A (100) slab of WMoGe2Si2 (C2/m, #12) (t_film = 8.1 Å) was studied in GGA-PBE, where its mean distance to the nearest neighbour equals 2.598 Å, its distance between the film's outermost nuclei equals 6.921 Å and its shortest distance between two atoms equals 2.529 Å.
samarium oxide (SmO) (Fm-3m, #225) was studied in GGA-PBEsol, where its largest spin moment on one atom equals 5.479 μB.
Within MACE-MPA-0+D3(BJ) (machine-learned potential), AlInGa2Zn2O8 (C2/m, #12) is found to have an energy of formation of -2.1 eV/atom.
Within optB86b-vdW, a freestanding sheet of MoSeTe (C2/m, #12) (1 ML) is found to have an electron affinity of 4.0 eV.
intermetallic CoNiCu (P3m1, #156) was studied in EAM (force field), where its bulk modulus equals 155 GPa.
Within r²SCAN, a neutral Cu-on-P antisite in SrCuP (P63/mmc) (24-atom cell, from the pure elements) is found to have a defect formation energy of 3.5 eV.
Bi2InSbTe3Se3 (Cm, #8) was studied in PET-OMat-S+D3(BJ) (machine-learned potential), where its volume equals 30 Å³/atom.
Within GGA-PBE, a (11-20) slab of Cr2CO (P-6m2, #187) (t_film = 8.2 Å) (remark: doubtful) is found to have a work function of 4.4 eV.
Within GGA-PBEsol, the (10-10) surface of Ti2NbAl3 (P-3m1) (7.8 Å film) is found to have a density of states within about 0.2 eV of the Fermi level of 0.889 states/eV per atom.
ordered Sn0.25Si0.25Ge0.5 (P-4m2, #115) was studied in GFN1-xTB (tight binding), where its bulk modulus equals 72 GPa.
Ag2TlInI4 (I422) was studied in PET-OMAD-S (machine-learned potential), where its volume equals 32 Å³/atom.
A (11-20) slab of ordered Mg0.5Zn0.5Se (P3m1, #156) (t_film = 4.1 Å) was studied in GGA-PBE, where its electron affinity equals 3.3 eV.
Within PET-OMat-S (machine-learned potential), zinc-blende indium monoantimonide is found to have a volume of 36 Å³/atom. Experimentally, InSb (F-43m) has a volume of 33.98 Å³/atom (diffraction).
A (010)-cut slab of intermetallic Ca2PdCd (thickness: approx. 8 Å, indexing: ordered cell, substitution: Sr for outermost Ca) was studied in GGA-PBE, where its work function equals 2.7 eV.
tantalum niobium tungsten oxide (Ta2NbWO8) (Imm2, #44) was studied in GGA-PBEsol, where its density of states within about 0.4 eV of the Fermi level equals 0.395 states/eV per atom.
The (110) surface of L10 PdNi (P4/mmm) (7.5 Å film) was studied in GGA-PBEsol, where its density of states within about 0.2 eV of the Fermi level equals 1.689 states/eV per atom, its spin polarisation near the Fermi level equals -69.93 % and its largest spin moment on one atom equals 0.842 μB.